* rock-salt NaBr (Fm-3m), at 8 GPa: PET-OMAD-S+D3(BJ) (machine-learned potential) volume per atom 20.1 Å³/atom [experimental value: NaBr (Fm-3m) at ambient pressure: volume 26.65 Å³/atom (305 K, diffraction)]
* NbWO4 (Cmmm): PET-MAD-S 1.6 (machine-learned potential) volume per atom 11.4 Å³/atom
* YReIr2Si2 (Cmmm): PET-OMat-S (machine-learned potential) volume per atom 16.6 Å³/atom
* Ag (Im-3m): r2SCAN+D3(BJ) volume per atom 17.0 Å³/atom [experimental value: Ag (Fm-3m): volume 17.05 Å³/atom (293 K, diffraction)]
* ZrWGe (Ima2): PBEsol volume per atom 17.0 Å³/atom
* NbCd3 (Pm-3m): PET-OMat-S (machine-learned potential) volume per atom 20.1 Å³/atom [experimental value: volume 18.72 Å³/atom (diffraction)]
* Pt3NiGe2Si2 (Pm): PBEsol volume per atom 14.8 Å³/atom
* AlInSb2 (Ima2): PBE+D3 volume per atom 32.8 Å³/atom
* Co3Sn2S2 (R-3m), +1% biaxial strain in the (0001) plane: MACE-MPA-0 (machine-learned potential) volume per atom 15.7 Å³/atom [experimental value: unstrained Co3Sn2S2 (R-3m): volume 15.54 Å³/atom (diffraction)]
* wurtzite CdS (P63mc): AM05 volume per atom 25.3 Å³/atom [experimental value: volume 25.12 Å³/atom (diffraction)]
* FeB-type YNi (Pnma): PBEsol volume per atom 19.3 Å³/atom [experimental value: volume 20.34 Å³/atom (diffraction)]
* Cu3CSe (Pmmm): PET-OMAD-S (machine-learned potential) volume per atom 13.2 Å³/atom
* CuInSnO4 (Pmc21), at 10 GPa: PBEsol volume per atom 11.1 Å³/atom
* Ta2S5 (I4/mmm): LDA volume per atom 32.7 Å³/atom
* Bi5SbSe2Te7 (P3m1), +0.5% biaxial strain in the (0001) plane: rVV10 volume per atom 34.5 Å³/atom
* HfFe6Ge6 (P6/mmm), spins alternating (0001) planes: PBEsol volume per atom 13.1 Å³/atom [experimental value: HfFe6Ge6 (P6/mmm): volume 13.47 Å³/atom (diffraction)]
* PtCu2 (I4/mmm): SevenNet-l3i5 (machine-learned potential) volume per atom 13.2 Å³/atom
* RuIr2TaO8 (Cmm2): CHGNet 0.3.0 (machine-learned potential) volume per atom 11.3 Å³/atom
* CaZn2O3 (C2): PBE volume per atom 13.9 Å³/atom
* H2GeMoO6 (R-3): PBE volume per atom 8.2 Å³/atom
* defect chalcopyrite ZnGa2Se4: PBE volume per atom 25.1 Å³/atom
* Cu (Fm-3m): PET-OMAD-S (machine-learned potential) volume per atom 11.3 Å³/atom [experimental value: volume 11.58 Å³/atom (diffraction)]
* MnPd3O4 (Pm-3n): PBE+U volume per atom 12.0 Å³/atom
* Hf2NSe (Pmm2): PBE volume per atom 16.0 Å³/atom